Q: What does HSE06 give for Ba2OsGaO6 (Fm-3m) (remark: not the ground state)?
A: The total magnetic moment per atom is 0.30 μ_B/atom.

Q: What does PBEsol give for MnFePd3Ni3 (Amm2, no. 38)?
A: The total magnetic moment per atom is 1.19 μ_B/atom.

In experiments on FePd (alloy, Fm-3m), the saturation moment per atom is 1.685 μB (magnetic induction).
Q: What does PBE give for FePd (R-3m, no. 166)?
A: The total magnetic moment per atom is 1.58 μ_B/atom.

Q: What does PBE+U give for NiBi2VO6 (R3, no. 146)?
A: The total magnetic moment per atom is 0.30 μ_B/atom.

Task: estimate the PBEsol result for ordered W0.5Mo0.5Co3 (P-6m2, no. 187) (at 10 GPa).
Answer: total magnetic moment per atom 0.16 μ_B/atom

When BiFeO3 (perovskite) is measured, the saturation moment per atom is 0.01 μB (in a saturating field, 5 K, weak ferromagnetism of canted antiferromagnet, epitaxial film, SQUID magnetometry).
Task: estimate the PBE result for BiFeO3 (Pm-3m).
Answer: total magnetic moment per atom 0.58 μ_B/atom

Task: estimate the rSCAN result for FePt2Ni (P4/mmm, no. 123).
Answer: total magnetic moment per atom 1.26 μ_B/atom

Q: What does PBE give for ZrVN2 (P4/mmm, no. 123) (uniaxial strain ∥ [110]: +1.5%)?
A: The total magnetic moment per atom is 0.29 μ_B/atom.